Computed values

Formula; Space group; Method; V/N [Å3/atom]; experimental value
orthorhombic Mg2SiO4 (magnesium orthosilicate); Fddd; PBEsol; 10.5; Mg2SiO4 (Pnma): volume = 10.37 Å³/atom (295 K, diffraction)
Rh5SiGe2; Pmc21; HSE06; 13.7; -